| Compound | System | observed | Method | Result |
|---|---|---|---|---|
| ThCr2Si2-type BaCu2S2 | under uniaxial strain of +0.75% in the [110] direction | unstrained BaCu2S2 (I4/mmm): a = 3.91 Å | r2SCAN | lattice constant a 3.895 Å; lattice constant c 12.62 Å; density 5.700 g/cm³; mean distance to the nearest neighbour 2.564 Å; shortest distance from Ba to its first shell of neighbours 3.260 Å; longest distance from Ba to its first shell of neighbours 3.286 Å |
| zircon-type YbVO4 | - | bulk modulus 141 GPa (powder, high-pressure X-ray diffraction in methanol-ethanol) | PET-OMat-S (machine-learned potential) | bulk modulus 136 GPa |